Computed values

PET-MAD-S 1.6 (machine-learned potential) gives ilmenite NaBiO3 (R-3) a cell volume per atom of 14.3 Å³ per atom. In the lab, it shows a volume of 14.30 Å³/atom (diffraction).
PBE predicts that WCoGe (P-62m) (spins ferromagnetic) has an E_form of 0.06 eV atom⁻¹.
HSEsol gives rock-salt VN (Fm-3m) a calculated E_gap of 0.00 eV. When it is measured, the band gap is 0 eV (NaCl type, a metal, no gap).
PBE gives cubic cesium auride (Pm-3m) (constrained to the RbAu lattice) a mean nearest-neighbor separation of 3.632 Å and an average of the 8 shortest interatomic distances from the Cs site of 3.632 Å.
HSE06 predicts that trigonal Zn2MnMg3O6 (P3m1) (ordered P3m1 structure with 12% unlike-atom pairs) has a magnetic moment of 0.42 μB per atom.
PBEsol gives cubic Pt3Ta (Pm-3m) (remark: without LO-TO splitting) an ω_max(Γ) of 162 cm^-1.
HSE03 predicts that cubic AlCuCs2Cl6 (Fm-3m) has a calculated lowest direct band-gap energy E_dir of 2.271 eV.
LAK predicts that monoclinic CdNaBO3 (C2/c) has a hole eff. mass (directional harmonic avg.) of 1.631 m₀.